Calculated properties

GaAlB2As4 (space group #38), Hg incorporated on the Ga sublattice (Hg_Ga), 1 of 4 replaced | TASK (remark: doubtful) | total magnetization of the cell: 0.222 Bohr magnetons | largest atomic spin magnetic moment: 0.032 Bohr magnetons
1T-zirconium(IV) telluride, Pb incorporated on the Zr sublattice (Pb_Zr), 11.1% Pb doping | MS-B86bl | density of electronic states g(E) within roughly 0.4 eV on either side of the Fermi level: 0.353 states/eV per atom
AgZn2BO4(100) (space group #121), 9.5 Å thick film | hybrid DFT (HSE06) | calculated minimum direct energy gap: 2.142 eV
Ni8Sb(110) (space group #139), 10.6 Å thick film | HSE12s | calculated energy band gap: 0.00 eV
Y2SiS(001) (space group #141), 11.3 Å thick film | DFT (r2SCAN) | vacuum work function: 3.82 eV
NiGeP3 (space group #9), neutral Ni vacancy (V_Ni), 30-atom supercell, referenced to the pure elements | hybrid DFT (HSE06) (remark: doubtful: it includes the strain energy of another functional's geometry) | defect formation energy: 2.02 eV
NbAlC (space group #129), neutral C vacancy (V_C), 48-atom supercell | DFT (r2SCAN) | average outward displacement of the defect's nearest neighbors: 0.126 Å | largest host-atom relaxation distance: 0.449 Å
ecandrewsite (zinc metatitanate), Cd incorporated on the Zn sublattice (Cd_Zn), 1 of 8 replaced | r²SCAN+D3(BJ)-ATM | ΔE_sub: 0.83 eV
Y7Au2Te2 (space group #44), neutral Y vacancy (V_Y) (next to 3 Te), 33-atom supercell | hybrid DFT (HSE06) | density of electronic states g(E) within roughly 0.4 eV on either side of the Fermi level: 0.724 states/eV per atom
Mg2PbF6 (space group #162), neutral Mg vacancy (V_Mg), 27-atom supercell, referenced to the pure elements | WC (remark: doubtful: it includes the strain energy of another functional's geometry) | defect formation energy: 9.97 eV
Zr2PdGe2 (space group P4/mbm), (100) surface, 13.2 Å film | hybrid DFT (HSE06) | vacuum work function: 3.39 eV
PtSSe (space group #8), I incorporated on the Se sublattice (I_Se) (site 3 of 4), 25% I doping | optB86b-vdW | calculated E_LUMO − E_HOMO: 0.000 eV
Zr3NbO (space group #166), F incorporated on the O sublattice (F_O), 1 of 7 replaced | DFT-PBEsol | ΔE_sub: 2.53 eV
Au5Ag7 (space group #25), neutral Ag vacancy (V_Ag) (site 2 of 5), 36-atom supercell | hybrid DFT (HSE06) | density of electronic states g(E) within roughly 0.4 eV on either side of the Fermi level: 0.236 states/eV per atom
WRhPt(010) (space group #44), 9.7 Å thick film | r²SCAN+SOC (remark: doubtful: it includes the strain energy of another functional's geometry) | specific surface energy: 3.33 J m⁻²
Ni2PtF8, (001) film, about 8 Å thick (on the ordered crystal's own axes), with Br for the outermost F | PBEsol+DMFT | calculated energy band gap: 2.36 eV
FeGaAl (space group #107), neutral Fe-on-Ga antisite defect (Fe_Ga), 27-atom supercell, referenced to the pure elements | SevenNet-0 (machine-learned potential) | defect formation energy: -0.07 eV
Ti2TaSn (space group P42/mmc), Mn substituting for Ti, 1 in 16 | DFT (r2SCAN) | lattice parameter along the a axis: 5.235 Å | cell parameter along the c axis: 5.289 Å | ⟨dNN⟩ (dopant site, 14-fold coordination): 3.064 Å
tellurantimony (Sb2Te3), Lu substituting for Sb, 1 in 14 | rVV10 | ΔE_sub: -2.66 eV
CsTl2NbTe4(100) (space group #121), 12.3 Å thick film | optB88-vdW | ionization potential (IP): 5.18 eV
Zn3STeSe (space group Cc) | hybrid DFT (HSE06) | calculated energy band gap: 2.29 eV
HfIrCu4 (space group #216), Pd incorporated on the Ir sublattice (Pd_Ir), 1 of 4 replaced | DFT (LDA) | density of electronic states g(E) within roughly 0.4 eV on either side of the Fermi level: 0.540 states/eV per atom
Ba2SnGe (space group Amm2), (010) surface, 10.3 Å film | PBEsol+D3(BJ) (remark: doubtful: it includes the strain energy of another functional's geometry) | specific surface energy: 0.95 J m⁻²
Fe2CuAl3, (110)-oriented slab, ~8 Å thick, outermost Cu replaced by Ag | PBEsol+DMFT | maximum dynamically screened moment of a d shell in the paramagnetic state: 1.248 Bohr magnetons | maximum short-time (τ = 0) d-shell moment: 2.008 Bohr magnetons | quasiparticle mass enhancement factor m*/mb: 2.235
Ta2Nb9 (space group C2/m) | DFT (r2SCAN) | lattice parameter along the a axis: 13.62 Å | b-axis length: 4.671 Å | cell parameter along the c axis: 7.186 Å
InGa5N5Sb (space group #156), neutral Ga vacancy (V_Ga) (site 3 of 5), 36-atom supercell, referenced to the pure elements | r²SCAN+SOC (remark: doubtful: it includes the strain energy of another functional's geometry) | defect formation energy: 6.72 eV
In5Al3P3As5 (space group #6) | DFT-PBEsol | calculated widest DOS gap near the Fermi level EF: 0.707 eV | calculated E_LUMO − E_HOMO: 0.707 eV
Al2Si2P3Br3 (space group P31m), sheet, 1 layer | evGW0@r²SCAN | calculated minimum direct energy gap: 4.503 eV
cadmium niobate (Cd2Nb2O7) (space group #12) | r²SCAN-L (remark: doubtful: it includes the strain energy of another functional's geometry) | enthalpy of formation: -2.29 eV/atom
NbWCr2 (space group P4/mmm) | HSE03 | density of electronic states g(E) within roughly 0.4 eV on either side of the Fermi level: 0.557 states/eV per atom
isoferroplatinum (FePt3) | EAM (force field) | mean atomic volume: 13.9 Å³ per atom [measured: volume = 14.42 Å³/atom (diffraction)]
KCd4As3 (space group #166), neutral As-on-Cd antisite defect (As_Cd) (4-fold site), 32-atom supercell | DFT-PBEsol | density of electronic states g(E) within roughly 0.4 eV on either side of the Fermi level: 0.143 states/eV per atom